r2SCAN gives Cu3Ag [Cmcm, No. 63] a 3d-projected local density of states at the Fermi level per eV per copper atom of 0.098 and a 4d-projected local density of states at the Fermi level per eV per silver atom of 0.054. r2SCAN predicts that Sc2AgGa [Fm-3m, No. 225] has a Sc 3d orbital occupancy per atom of 1.8, an occupied Sc 3d band center relative to the Fermi level of -1.89 eV, an Ag 4d orbital occupancy per atom of 9.7, an occupied Ag 4d band center relative to the Fermi level of -5.47 eV, a Ga 4s orbital occupancy per atom of 1.3 and an occupied Ga 4s band center relative to the Fermi level of -6.54 eV. r2SCAN gives Mg4Ag2Al [R-3m, No. 166] a shear modulus G of 16.1 GPa, a Young's modulus E of 43.9 GPa, a Poisson's ratio of 0.37, a ρ_calc of 4.06 g/cc, a modulus of hydrostatic compression of 53.3 GPa and a universal anisotropy index (5G_V/GR + KV/KR − 6) of 6.7. r2SCAN gives BaMg3Ge2 [C2/m] a compression modulus of 45 GPa. r2SCAN+U predicts that NiGaCrO4 [Imma, No. 74] has a largest on-site spin moment (sphere-integrated) of 2.43 Bohr magnetons and a min E(other magnetic orders) − min E(altermagnetic orders) of -6.6 meV per magnetic atom. r2SCAN gives Sc4PtCu3 [P4/mmm, No. 123] an unscreened intraband plasma energy of 4.89 eV, a minimum unscreened plasma energy over polarizations of 4.79 eV, a lowest plasmon energy of 12.91 eV, a plasmonic quality factor −ε1/ε2 at 633 nm of 0.51, a solar-weighted absorptance of an optically thick sample of 40 % and a visible light transmittance of a 10 nm film of 53 %. r2SCAN+rVV10 predicts that ZrSb [P63/mmc] has a shortest Zr–Sb bond length of 2.86 Å. r2SCAN predicts that BaTi2P2O [P4/mmm, No. 123] has a shortest Ti–O bond length of 2.00 Å, a shortest Ti–P bond length of 2.61 Å and a shortest Ba–P bond length of 3.40 Å. r2SCAN gives SnSi23 [Pm-3n, No. 223] an average partial charge on tin by Bader partitioning of 0.50 e and an average partial charge on silicon by Bader partitioning of -0.02 e. r2SCAN predicts that Sc12Co6In [Im-3, No. 204] has a Co quadrupolar coupling magnitude of 56.2 MHz, a highest nuclear quadrupole resonance frequency of cobalt of 11.3 MHz and a Vzz(In) of 0.00 ×10²¹ V/m². r2SCAN gives YPd2Zn2 [I4/mmm, No. 139] a hyperbolic window width of 0.00 eV and a ⟨ε2^inter⟩ (800–2500 nm) of 42. r2SCAN+U gives NaCuPtO4 [C2/m, No. 12] a 3d-projected local density of states at the Fermi level per eV per copper atom of 0.12, a 5d-projected local density of states at the Fermi level per eV per platinum atom of 0.48 and a 2p-projected local density of states at the Fermi level per eV per oxygen atom of 0.24. r2SCAN gives K3CoRh2Se6 [C2/m] a V/N of 22.3 Å3/atom. HSE06 predicts that Mg10TiSnO8(BO3)4 [C2/m] has a calculated energy band gap of 5.22 eV. r2SCAN+U gives Pb2Mn3(HPO4)2(PO4)2 [P21/c] a compression modulus of 60 GPa. r2SCAN+rVV10 gives Ca7Bi3N2 [Cmmm, No. 65] a bulk resistivity times mean free path along the axis where the product is largest of 112 ×10⁻¹⁶ Ω m². r2SCAN gives Ba3Ir3In [Cmcm] a CIE 1976 lightness of 73, an a* (CIELAB colour) of 1, a b* of 0.00 and a CIE 1976 a,b chroma of 1. r2SCAN+rVV10 gives SnGe3Te4 [R3m] a bulk modulus divided by modulus of rigidity of 1.43, a longitudinal wave velocity of 3.30 km/s, a shear wave velocity of 1.99 km/s, an average sound speed v_avg of 2.20 km/s, a Debye temperature of 214 K and a glass limit of κ_lat of 0.43 W m-1 K-1. When Ge0.75Sn0.25Te (alloy, R3m) is measured, the longitudinal speed of sound is 3 km/s (resonant ultrasound spectroscopy) and the transverse speed of sound is 1.6 km/s (resonant ultrasound spectroscopy). r2SCAN+U+rVV10 predicts that Rb2LiCrCl6 [P-3m1, No. 164] has a net magnetization of 0.00 Bohr magnetons per atom. r2SCAN gives Mg4AuSn [Pnma] a bulk resistivity times mean free path along the axis where the product is largest of 23.2 ×10⁻¹⁶ Ω m². r2SCAN gives VNi6Ge [P4/mmm, No. 123] a formation energy from the elements of -0.22 eV atom⁻¹. r2SCAN predicts that Sr2Ni2Ge [C2/c, No. 15] has a Re εr at 633 nm wavelength of -1.8 and an ε2 at 633 nm of 15. r2SCAN gives In2SiF6 [P63mc, No. 186] an effective mass of electrons of 1.30 mₑ. r2SCAN+rVV10 gives Cs4CeSm3S8 [R-3m, No. 166] a convex hull distance ΔE_hull of 4 meV/atom, a ρ_calc of 4.72 g/cc and a total magnetic moment without the Sm 4f contribution of 1 μB per formula unit. r2SCAN+rVV10 gives C9H16O5Si2 [C2/c, No. 15] an effective mass of electrons of 1.20 mₑ. r2SCAN+rVV10 gives Y2CuInTe4 [Cmcm, No. 63] a mh* (∥ b) of 0.35 mₑ, an effective mass of holes in the a direction of 0.53 mₑ and a hole effective mass along c of 1.8 mₑ. r2SCAN+rVV10 predicts that Nb2NiTe6 [C2/m, No. 12] has a bulk resistivity times mean free path along the axis where the product is largest of 256 ×10⁻¹⁶ Ω m². r2SCAN gives BaCaCuGeSi2 [Fmmm, No. 69] a Vzz(Ba) of 5.25 ×10²¹ V/m², a barium electric field gradient (EFG) asymmetry parameter of 0.43, a Ba quadrupolar coupling magnitude of 29.9 MHz, a highest nuclear quadrupole resonance frequency of barium of 15.4 MHz, a Vzz(Ca) of 0.58 ×10²¹ V/m² and a calcium electric field gradient (EFG) asymmetry parameter of 0.33. r2SCAN predicts that CaRhPd [Imma, No. 74] has a shear modulus G of 50.6 GPa, a Young's modulus E of 133 GPa, a Poisson's ratio of 0.31, a ρ_calc of 7.62 g/cc, a modulus of hydrostatic compression of 119 GPa and a universal anisotropy index (5G_V/GR + KV/KR − 6) of 0.41. r2SCAN predicts that Mg9Ge5 [R-3, No. 148] has a ∂Eg/∂p of 4.3 meV/GPa, a calculated bandgap volume deformation potential αV of -0.25 eV, a calculated direct-gap volume deformation potential aV of -0.62 eV and a modulus of hydrostatic compression of 57.2 GPa. r2SCAN+rVV10 predicts that Bi2Te3 [P-3m1, No. 164] has a basal-plane hole effective mass of 0.34 mₑ and a hole effective mass along c of 0.60 mₑ. In the lab, Bi2Te3 (R-3m) shows a hole mass of 0.09 m_e (in the basal plane, cyclotron mass, B parallel to c) and a hole mass of 0.21 m_e (300 K). r2SCAN gives La2PdGa3 [P63/mmc, No. 194] a formation energy from the elements of -0.75 eV atom⁻¹.